{"compound": "Cs2SiS3", "space_group": "C2/m, No. 12", "method": "r2SCAN+rVV10", "ρ [g/cc]": 3.32, "energy relative to the most stable decomposition products [meV/atom]": -45, "atomisation energy per atom [eV/atom]": 3.96}
{"compound": "Ba2CdB6O12", "space_group": "R-3, No. 148", "method": "PBEsol ΔSCF", "Ce³⁺ Stokes shift [eV]": 0.23}
{"compound": "YTe2S", "space_group": "Cmcm, No. 63", "method": "r2SCAN+rVV10", "modulus of elasticity in shear [GPa]": 27, "Young's modulus E [GPa]": 70}
{"compound": "trirutile Ta2VO6", "method": "r2SCAN+U", "V/N [Å³ per atom]": 12, "observed": "volume 11.05 Å³/atom (diffraction)"}
{"compound": "D022 VPd3", "method": "r²SCAN", "magnetic moment per atom [μB per atom]": 0.0}
{"compound": "BaYAgSe3", "space_group": "Cmcm, No. 63", "method": "r²SCAN", "remark": "no self-trapped carrier was found", "stabilisation energy of the self-trapped hole relative to the delocalised hole [eV]": 0.00}
{"compound": "KCaPt6B2", "space_group": "P6/mmm, No. 191", "method": "r2SCAN+rVV10", "V/N [Å³ per atom]": 15}
{"compound": "InMo6Se4S4", "space_group": "P1, No. 1", "system": "(001)-oriented surface, slab: large", "method": "RPBE", "remark": "relaxed again to a volume 8% larger than its try's", "Ead of Cl using RPBE [eV]": -0.70}
{"compound": "wurtzstannite Cu2HgGeS4", "method": "r2SCAN+rVV10", "ρ [g/cc]": 5.59, "energy relative to the most stable decomposition products [meV/atom]": 1, "atomisation energy per atom [eV/atom]": 3.55, "observed": "density 5.526 g/cm³ (wurtz-stannite, 300 K, X-ray)"}
{"compound": "NpNbO4", "space_group": "C2/c", "system": "(010) surface", "method": "r²SCAN", "electron affinity Eea calculated with a semilocal XC functional [eV]": 3.30, "ionization potential (semilocal DFT) [eV]": 4.06}
{"compound": "Zr2ZnAs", "space_group": "Amm2, No. 38", "method": "r²SCAN", "bulk elastic modulus [GPa]": 129}
{"compound": "Hg16Cd15AuO16Se16", "space_group": "P1", "method": "r²SCAN", "remark": "the magnetic order is undecided", "largest local moment [μ_B]": 0.21, "spontaneous magnetization [T]": 0.01, "energy gain of the FM state over the most stable alternative spin configuration [meV per magnetic atom]": 0.0}